Simulation summary

Hg3ZnS3Te (Pm) (on the lattice of Cd3ZnS3Te) was studied in DFT-HSE06, where its theoretical E_gap equals 0.58 eV. Within DFT-r2SCAN, TaRh2 (#65) ((001)-plane biaxial strain: -1.6%) is found to have a largest Ta–ligand distance in the first coordination shell of 2.962 angstrom and a lattice strain perpendicular to the (001) planes of 1.592 %. Within HSE03, YPd (Cmcm) is found to have a min. optical phonon freq. at Γ (imag. as negative) of 90.63 cm⁻¹. D022 VAl3 (-0.8% axial strain in the [100] direction) was studied in DFT-HSE06, where its average volume per atom equals 14.3 Å³ per atom. WRu3 (Cmmm) (on the lattice of WMo3) was studied in DFT-HSE06, where its min. optical phonon freq. at Γ (imag. as negative) equals -228.4 cm⁻¹. Within PBEsol+DMFT, Ta2RhAl3 (#194) is found to have a maximum dynamically screened moment of a d shell in the paramagnetic state of 0.061 Bohr magnetons, a maximum equal-time d-shell moment of 1.160 Bohr magnetons and a quasiparticle mass enhancement of 1.026. Within DFT-HSE06, Nb2Ru (#139) is found to have a bulk elastic modulus of 240 GPa. Within DFT-PBEsol, LaScPt2Zn (I-4m2) is found to have a bulk elastic modulus of 112 GPa. ScPdCuGe2 (#119) ((001)-plane biaxial strain: -3.6%) was studied in rMS-RPBEl, where its average volume per atom equals 15.9 Å³ per atom. Within DFT-PBEsol, Cs5AuO2Te (#123) is found to have a min. optical phonon freq. at Γ (imag. as negative) of 31.36 cm⁻¹. Within DFT-r2SCAN, LuZnAl (#74) (lattice fixed to that of LaZnAl) (remark: doubtful: the average over energy may be far from the value at the Fermi level itself, and can even change the other way) is found to have an electronic density of states near the Fermi level (within about 0.2 eV) of 0.619 states/eV per atom. SnSi5 (#44) (-1.5% axial strain in the [001] direction) was studied in PET-OMAD-S (machine-learned potential), where its average volume per atom equals 21.9 Å³ per atom. Y2GeS (#166) was studied in DFT-PBEsol, where its elastic constant C13 equals 57.54 GPa, its elastic constant C33 equals 128.6 GPa, its elastic constant C44 equals 71.05 GPa, its isotropic Poisson ratio (VRH) equals 0.270, its isotropic aggregate V_P equals 5.117 km s⁻¹ and its transverse acoustic velocity v_T in polycrystalline form equals 2.871 km s⁻¹. Within DFT-r2SCAN, ordered Al1.5Ga0.5S3 (#1) is found to have an average nearest-neighbor distance around Al (CN = 4) of 2.268 angstrom. SnCd5Se5Te (#156) was studied in DFT-HSE06 (remark: doubtful: it includes the strain energy of another functional's geometry), where its ΔH_f equals -0.53 eV/atom. Within DFT-r2SCAN, chalcopyrite-type ZnGeP2 ((001)-plane biaxial strain: +3.6%) is found to have a lattice strain perpendicular to the (001) planes of -3.245 %. LiO (C2/m) (at 3 GPa) was studied in DFT-r2SCAN, where its theoretical E_gap equals 3.31 eV. In experiments on LiO (P63/mmc) at ambient pressure, the optical gap is 3.0 eV (powder, 295 K, UV/Vis diffuse reflectance). ZrPdSn (#186) was studied in PBEsol+DMFT, where its maximum dynamically screened moment of a d shell in the paramagnetic state equals 0.022 Bohr magnetons, its maximum equal-time d-shell moment equals 0.769 Bohr magnetons and its quasiparticle mass enhancement equals 1.009. Within DFT-PBEsol, GeSi13 (#160) is found to have a min. optical phonon freq. at Γ (imag. as negative) of 57.17 cm⁻¹, a mean κ_lat (T = 300 K) of 62.04 W/m·K, a κ_lat ⊥ c at 300 K of 72.17 W/m·K, a c-axis κ_lat at 300 K of 41.78 W/m·K and a direction-averaged lattice contribution to the thermal conductivity at 300 K with every element isotopically pure of 66.68 W/m·K. Within PET-OMat-S (machine-learned potential), ZrHfGa6 (P4/mmm) is found to have a ΔH_f of -0.41 eV/atom. HfNbP (#189) was studied in PBEsol+DMFT, where its maximum dynamically screened moment of a d shell in the paramagnetic state equals 0.218 Bohr magnetons, its maximum equal-time d-shell moment equals 1.740 Bohr magnetons and its quasiparticle mass enhancement equals 1.118. Within DFT-HSE06, CdSiF6 (#148) is found to have a conduction-band effective mass of 0.60 m_0. Within MACE-MPA-0+D3(BJ) (machine-learned potential), NaPtPO4 (I4/mcm) is found to have a bulk elastic modulus of 43 GPa. Within PET-MAD-S 1.6 (machine-learned potential), TiPtGe (#189) is found to have a bulk elastic modulus of 167 GPa. infinite-layer SrCuO2 (P4/mmm) was studied in WC, where its ΔH_f equals -1.79 eV/atom. Within PET-MAD-S 1.6 (machine-learned potential), FrK3Br4 (#65) (remark: without LO-TO splitting) is found to have a top zone-centre optical mode of 130 cm⁻¹. ordered Mg0.2Cd0.2Zn0.6Te (#160) was studied in DFT-PBEsol, where its theoretical lowest direct bandgap equals 0.948 eV. AuNO2F6 (P2/m) was studied in rVV10, where its ΔH_f equals -0.87 eV/atom. Within optB88-vdW, WRu3Al2 (#123) is found to have an electronic density of states near the Fermi level (within about 0.4 eV) of 0.524 states/eV per atom. Within PET-OMAD-S (machine-learned potential), Ti3GaC (#221) is found to have a bulk elastic modulus of 147 GPa. BaTiP2 (#166) was studied in DFT-HSE06 (remark: without LO-TO splitting), where its top zone-centre optical mode equals 314 cm⁻¹. Within DFT-HSE06, Sc3As2S (#71) ((100)-plane biaxial strain: -2%) (remark: doubtful: the average over energy may be far from the value at the Fermi level itself, and can even change the other way) is found to have an electronic density of states near the Fermi level (within about 0.2 eV) of 0.220 states/eV per atom.